First-principles data

Within GGA-PBEsol, ZrSeS (Imma) is found to have a density of 4.689 g/cm³, a mean distance to the nearest neighbour of 2.592 Å, a lattice constant a of 7.329 Å, a lattice constant b of 7.515 Å, a lattice constant c of 10.40 Å and a mean distance from the Zr site to its 6 nearest neighbours of 2.614 Å.

Within MACE-MPA-0 (machine-learned potential), Si1 W1 Zr1 (P6̄2m) is found to have a volume of 17 Å³/atom.

cubic perovskite BaNbO3 (Pm-3m) (+4.5% shear strain between [110] and [001]) was studied in GGA-PBEsol, where its mean distance to the nearest neighbour equals 2.201 Å, its shortest distance from O to its first shell of neighbours equals 2.041 Å and its longest distance from O to its first shell of neighbours equals 2.041 Å.

Within PBE+U, Sr3Nb2CrO9 (P-3m1) is found to have a lattice constant a of 5.704 Å and a lattice constant c of 6.992 Å.

Experimentally, Mn1 Pt1 Sb1 (F-43m) has an ordered moment of 4.02 μB (for Mn, the spin part alone, by x-ray magnetic circular dichroism). Within GGA-PBEsol, Mn1 Pt1 Sb1 (F4̄3m) is found to have a spin polarisation near the Fermi level of 74.60 % and a largest spin moment on one atom of 3.798 μB.

Within PET-OMat-S (machine-learned potential), Co2 Cu1 (P3̄m1) is found to have a shear modulus (Hill average) of 77.73 GPa, a Young's modulus (Hill average) of 203.1 GPa, an elastic constant C11 of 314.0 GPa, an elastic constant C12 of 125.9 GPa, an elastic constant C13 of 93.51 GPa and an elastic constant C33 of 318.6 GPa.

Cd3Zn3C2Te2 (Cmm2) (+1.2% biaxial strain in the (001) plane) was studied in GGA-PBE, where its lattice constant a equals 7.321 Å, its lattice constant b equals 8.426 Å, its lattice constant c equals 6.832 Å, its density equals 6.403 g/cm³, its mean distance to the nearest neighbour equals 2.327 Å and its shortest distance from Te to its first shell of neighbours equals 2.834 Å.

In experiments on Ge3 N4 (phase not stated), the formation enthalpy is -15.1 kcal/mol (298 K). Within PET-OMAD-S+D3(BJ) (machine-learned potential), Ge3 N4 (I4̄3d) is found to have a formation energy of -0.2 eV/atom.

Nb1 Si4 Ti1 (Amm2) was studied in MS2 (remark: doubtful: it includes the strain energy of another functional's geometry), where its formation energy equals -0.4 eV/atom.

Cr3Co3Ir2 (P-6m2) (+1.6% biaxial strain in the (0001) plane, other dimensions held) was studied in GGA-PBE, where its density of states within about 0.2 eV of the Fermi level equals 1.079 states/eV per atom.

Within PET-OMAD-S (machine-learned potential), CdTiBi2 (R3m) is found to have a bulk modulus of 44 GPa.

Cu1 Ti1 (P4/mmm) was studied in revPBE (remark: doubtful), where its density of states within about 0.2 eV of the Fermi level equals 0.772 states/eV per atom and its spin polarisation near the Fermi level equals -4.49 %.

ordered Ge₀.₅Si₀.₅Sb (R3m) was studied in rev-vdW-DF2, where its formation energy equals 0.3 eV/atom.

Within PET-MAD-S 1.6 (machine-learned potential), Cd4SSeTe2 (Pm) (remark: without LO-TO splitting) is found to have a highest zone-center phonon frequency of 251 cm-1.

Within HSE06@PBE, Ga2 In2 Se3 Te1 (Cm) ((100) in-plane biaxial strain of +1%) is found to have a theoretical smallest direct gap of 0.534 eV.

Within PET-OMAD-S (machine-learned potential), η-AuSn₄ (Ccce) ((001) in-plane biaxial strain of -2.25%) is found to have an energy relative to the unstrained cell of 6.953 meV/atom and a mean in-plane stress, positive in tension of -2.074 GPa.

Within GGA-PBE, Pb3ZrTi2O9 (Pmm2) (-1% biaxial strain in the (001) plane) (remark: doubtful: it relaxed to a cell whose proportions differ from the given one's by over 8%) is found to have a hole mass (harmonic mean over directions) of 0.597 m_e, an energy relative to the unstrained cell of 0.683 meV/atom and a mean in-plane stress, positive in tension of -0.989 GPa.

Within GGA-PBEsol, CuIn2GeO6 (P-6m2) (-2.4% biaxial strain in the (0001) plane) is found to have a net magnetic moment of 0.1 μB/atom.

In experiments on unstrained Si3N4 (cubic spinel, Fd-3m), the band gap is 4.8 eV (powder, soft X-ray absorption and emission spectroscopy). Within GFN1-xTB (tight binding), β-Si₃N₄ (+0.75% [112̄0]/[11̄00] shear strain) is found to have a theoretical smallest direct gap of 5.206 eV.

Hg1 Pb1 S2 (P3m1) was studied in r²SCAN, where its theoretical band gap equals 1.0 eV.

CaCdSn (P-62m) was studied in AM05 (remark: doubtful: it includes the strain energy of another functional's geometry), where its formation energy equals -0.5 eV/atom.

Within GFN1-xTB (tight binding), B6 N5 P1 (Amm2) is found to have a volume of 10 Å³/atom.

B1 CsBr ((001) in-plane biaxial strain of -1.5%) was studied in MACE-MPA-0 (machine-learned potential), where its lowest optical phonon at the zone centre (negative if imaginary) equals 68.00 cm⁻¹.

Within GGA-PBEsol, C1 Mo2 N3 Ti2 (R3m) is found to have a volume of 10 Å³/atom.

Within DFT-LDA, calcite-type FeBO3 (R-3c) (no spin) (remark: doubtful: it includes the strain energy of another functional's geometry) is found to have an energy relative to the ferromagnetic start of -454.9 meV per Fe atom.

Cu1 Pt7 (Fm3̄m) was studied in GGA-PBEsol (remark: doubtful: it includes the strain energy of another functional's geometry), where its formation energy equals -0.1 eV/atom.

Within PBE+D3, Ba3CaMg2B3O9F3 (R3) is found to have a mean electron effective mass of 0.50 m_e.

Within RPBE, Li3FeN2 (Ibam) is found to have a density of states within about 0.4 eV of the Fermi level of 0.351 states/eV per atom, a spin polarisation near the Fermi level of -40.13 % and a largest spin moment on one atom of 0.830 μB.

Within GGA-PBE, As1 Cu1 Ir1 Sb1 (P3m1) (constrained to the CoCuSbAs lattice) is found to have a density of states within about 0.2 eV of the Fermi level of 0.625 states/eV per atom and a mean Fermi velocity of 5.321 10⁵ m/s.

Within rSCAN, ordered Sn₀.₂₅Si₀.₂₅Ge₀.₅ (R3m) (remark: doubtful: it includes the strain energy of another functional's geometry) is found to have an energy relative to the P3m1 order with 17% unlike pairs of 0.886 meV/atom.

Nb1 S5 Ta1 (Pmm2) was studied in GGA-PBE, where its theoretical band gap equals 0.8 eV.

Within PBE+D3(BJ), ZnCu2P2 (I4/mmm) (on the lattice of LiCu2P2) is found to have a density of states within about 0.2 eV of the Fermi level of 0.296 states/eV per atom.